Calculated properties

Calculations on HfWO5 (space group Amm2) with MACE-MPA-0 (machine-learned potential) (remark: without LO-TO splitting) yield a highest zone-center phonon of 833 cm⁻¹.
With HSE12s, we obtain for PbCr₂O₆ (space group P-31m, #162) a calculated band gap of 0.00 eV.
Calculations on Rb₂CaCl₂I₂ (space group I4/mmm, #139) (P = 3 GPa) with LDA yield a volume of 31.4 Å³ per atom.
With MACE-MPA-0 (machine-learned potential), we obtain for La2FeMo3C4 (space group C222) (remark: doubtful: the cell is unstable against strain in DFT) a bulk modulus of 122 GPa.
With r2SCAN, we obtain for α-PbO2-type TiO₂ (remark: without LO-TO splitting) a highest zone-center phonon of 822 cm⁻¹. Experimentally, TiO2 (rutile, P42/mnm) has a highest zone-centre phonon of 826 cm⁻¹ (B2g, highest Raman-active mode).
With N12, we obtain for Ga₃BP₃Sb (space group P3m1, #156) a calculated band gap of 0.00 eV.
Calculations on Sc2SiAl (space group Pmma) with PBEsol yield a volume of 17.9 Å³ per atom.
Calculations on TiPdP (space group P-62m, #189) with r2SCAN yield a calculated band gap of 0.00 eV.
Calculations on D022 TaPd3 (space group I4/mmm) (-1.5% biaxial strain in the (001) plane) with PBEsol (remark: without LO-TO splitting) yield a highest zone-center phonon of 232 cm⁻¹.
With HSE06, we obtain for GaAlO2 (space group R-3m) (-1.2% uniaxial strain along [1-100]) a volume of 10.2 Å³ per atom.
With r2SCAN, we obtain for B3AlPSb3 (space group R3m) a lattice constant a of 3.722 Å, a lattice constant c of 37.69 Å, a density of 5.022 g/cm³ and a mean distance to the nearest neighbour of 2.270 Å.
Calculations on Pb2Sn4TeSe5 (space group C2) with PET-OMAD-S (machine-learned potential) yield a formation energy of -0.44 eV per atom.
With r²SCAN+D3(BJ), we obtain for CaMgVI₆ (space group P312, #149) a volume of 35.8 Å³ per atom.
With mTASK, we obtain for Na₂LaBiTe₄ (space group P2/m, #10) a hole mass (harmonic mean over directions) of 0.481 m_e.
Calculations on Na2LaScSeS3 (space group Pm) (+2% biaxial strain in the (010) plane, other dimensions held) with PBEsol yield a lowest optical phonon at the zone centre (negative if imaginary) of 58.36 cm⁻¹, a mean electronic relative permittivity of 5.928 and a long-wavelength refractive index (mean over directions) of 2.435.
With HSE06, we obtain for K₂NaNbSe₄ (space group I-42m, #121) a volume of 30.6 Å³ per atom.
Calculations on Ti₂ZrAl₅ (space group I4/mmm, #139) with PBEsol+DMFT yield a largest lasting moment of a d shell in the paramagnet of 0.245 μB, a largest instantaneous moment of a d shell of 1.653 μB and a mass enhancement of the quasiparticles of 1.203.
Calculations on FeMn₃B₂ (space group Fmm2, #42) ((001) plane strained biaxially by +1%) with rMS-RPBEl yield a density of states within about 0.2 eV of the Fermi level of 1.030 states/eV per atom, an energy relative to the unstrained cell of 2.475 meV/atom and a mean in-plane stress, positive in tension of 4.322 GPa.
With r2SCAN, we obtain for ScZrSi₂As₂ (space group P4mm, #99) (remark: without LO-TO splitting) a highest zone-center phonon of 276 cm⁻¹.
Calculations on Zr₂VMo₂ (space group R-3m, #166) with HSE06 yield a volume of 17.4 Å³ per atom.
Calculations on NaLa₂AgTe₄ (space group P2/m, #10) with B3LYP yield a lowest optical phonon at the zone centre (negative if imaginary) of -37.30 cm⁻¹.
With optB88-vdW, we obtain for Li₆S₂Se (space group I4/mmm, #139) a formation energy of -1.47 eV per atom.
Calculations on alpha-SnS (space group Pnma, #62) with LDA yield a volume of 23.0 Å³ per atom. In the lab, it shows a volume of 24.31 Å³/atom (diffraction).
With MEAM (force field), we obtain for V4Ni (space group C2/m) (+1.5% biaxial strain in the (001) plane) (remark: without LO-TO splitting) a highest zone-center phonon of 300 cm⁻¹.